Task: estimate the vdW-DF3-opt1 result for KNaC2N2 (space group C2/c).
Answer: volume 18.1 Å³/atom

Task: estimate the PET-OMat-S (machine-learned potential) result for AuZr (space group Cmcm).
Answer: volume 20.3 Å³/atom

Task: estimate the DFT-r2SCAN result for ReInAl2 (space group I4/mmm).
Answer: volume 16.1 Å³/atom

Q: What does DFT-r2SCAN give for LuSe$_8$V$_2$Y (space group I-4) (ε$_{biax}$ = +1.5% in the (001) plane)?
A: The volume is 25.1 Å³/atom.

Task: estimate the DFT-PBEsol result for AuI$_4$K$_5$ (space group I4/mmm).
Answer: volume 41.8 Å³/atom

Task: estimate the DFT-HSE06 result for Ba2La4SO7 (space group R3m) (+4.5% biaxial strain in the (0001) plane).
Answer: volume 22.8 Å³/atom

Q: What does DFT-PBEsol give for MgZnSn2Se3Te (space group Cm)?
A: The volume is 26.6 Å³/atom.

Task: estimate the SevenNet-l3i5 (machine-learned potential) result for C$_3$Ta$_4$Ti$_2$ (space group P31m).
Answer: volume 13.8 Å³/atom

Q: What does r2SCAN-L give for C$_3$Si$_2$Zr (space group Imm2) (ε$_{biax}$ = -3.6% in the (100) plane)?
A: The volume is 11.5 Å³/atom.

Task: estimate the rVV10 result for HfSe$_2$Te$_2$Ti (space group Pm) (ε$_{biax}$ = +1.5% in the (100) plane).
Answer: volume 27.5 Å³/atom

Q: What does DFT-r2SCAN give for AlAsGa$_3$P$_3$ (space group Amm2)?
A: The volume is 20.9 Å³/atom.

Q: What does PET-OMAD-S+D3(BJ) (machine-learned potential) give for Zn5Se4Te (space group I-4m2) (-2% biaxial strain in the (100) plane)?
A: The volume is 22.2 Å³/atom.

Task: estimate the MACE-MPA-0 (machine-learned potential) result for AlPdTi (space group P6$_3$/mmc).
Answer: volume 15.4 Å³/atom

Q: What does DFT-r2SCAN give for Cu$_2$HgSe$_3$SnTe (space group Cm)?
A: The volume is 26.0 Å³/atom.

Q: What does Stillinger-Weber (force field) give for Cd$_8$S$_6$SeTe (space group R3m) (-1% [0001] uniaxial strain)?
A: The volume is 26.1 Å³/atom.

Q: What does HSE03 give for Al$_2$As$_4$B$_3$Sb (space group R3m)?
A: The volume is 18.1 Å³/atom.

Measurements on Mo (Im-3m) find a volume of 15.59 Å³/atom (diffraction).
Q: What does PET-OMAD-S (machine-learned potential) give for Mo (space group Pm-3n)?
A: The volume is 15.5 Å³/atom.

Task: estimate the DFT-PBEsol result for Rb3AgBr2 (space group I4/mmm).
Answer: volume 41.7 Å³/atom

Task: estimate the PET-MAD-S 1.6 (machine-learned potential) result for AsB$_3$N$_2$ (space group I-4m2) (+0.75% [110] uniaxial strain).
Answer: volume 8.1 Å³/atom

Task: estimate the SCAN+rVV10 result for Sn7Sb (space group I-42m).
Answer: volume 27.4 Å³/atom

Task: estimate the DFT-HSE06 result for AuInSn$_2$ (space group P4mm).
Answer: volume 23.9 Å³/atom

Task: estimate the DFT-r2SCAN result for In6AlN7 (space group R3m).
Answer: volume 14.9 Å³/atom

In experiments on unstrained OPb (P4/nmm), the volume is 19.63 Å³/atom (78 K, diffraction).
Task: estimate the rVV10 result for OPb (space group Pnma) (ε$_{biax}$ = -2% in the (100) plane).
Answer: volume 19.1 Å³/atom

Q: What does PET-OMAD-S (machine-learned potential) give for cubic CdO$_2$ (space group Pa-3) (ε$_{biax}$ = -2.4% in the (110) plane)?
A: The volume is 12.2 Å³/atom.